Task: estimate the DFT-PBEsol result for the (100) surface of LaSi2NbO8 (I-4m2) (6.9 Å film).
Answer: E_vac − E_CBM 4.6 eV

Q: What does MACE-MPA-0+D3(BJ) (machine-learned potential) give for CdO (F-43m)?
A: The volume per atom is 17 A^3/atom.
Experimentally, CdO (Fm-3m) has a volume of 12.95 Å³/atom (diffraction).

Q: What does DFT-PBE give for orthorhombic ordered InP0.5Sb0.5 (Pmn21, No. 31)?
A: The formation energy from the elements is -0.1 eV per atom.

Task: estimate the LDA (VWN) result for the cubic GaLa3 (111) surface (Pm-3m, No. 221) (14.3 Å thick layer).
Answer: average DOS within approximately ±0.2 eV of the Fermi level 1.317 states/eV per atom

Q: What does DFT-PBE give for monoclinic GaAl2Sc2YN6 (C2, No. 5)?
A: The formation energy from the elements is -1.1 eV per atom.

Task: estimate the DFT-PBEsol result for trigonal ZnMgCd4Se2Te4 (P3m1, No. 156).
Answer: me* 0.07 m0

Q: What does DFT-PBEsol give for a neutral Hf vacancy in rhombohedral TaHfC2 (R-3m, No. 166) (supercell size: 28 atoms)?
A: The average DOS within approximately ±0.4 eV of the Fermi level is 0.215 states/eV per atom.

Q: What does PET-MAD-S 1.6 (machine-learned potential) give for a neutral S-on-Cu antisite in lautite (CuAsS) (supercell size: 24 atoms, reference: pure elements)?
A: The energy of formation is 2.2 eV.

Task: estimate the DFT-PBEsol result for the orthorhombic LaSO (110) surface (Cmce, No. 64) (8.0 Å thick layer).
Answer: computed band gap 1.9 eV
In experiments on LaSO (Cmce), the optical gap is 2.56 eV (the onset of absorption within the sulphur pairs, at an unstated temperature, by diffuse reflectance, on a powder).

Q: What does DFT-PBE give for tetragonal NiLaSi (I41md, No. 109)?
A: The volume per atom is 21 A^3/atom.

Task: estimate the DFT-PBEsol result for a neutral As-on-Al antisite (site 3 of 3) in orthorhombic ordered Ga0.5Al0.5P0.5As0.5 (Pmm2, No. 25) (supercell size: 24 atoms, reference: pure elements).
Answer: energy of formation 2.5 eV

Task: estimate the DFT-PBE result for a 2D form of Sb2Te3.
Answer: E_vac − E_VBM 5.0 eV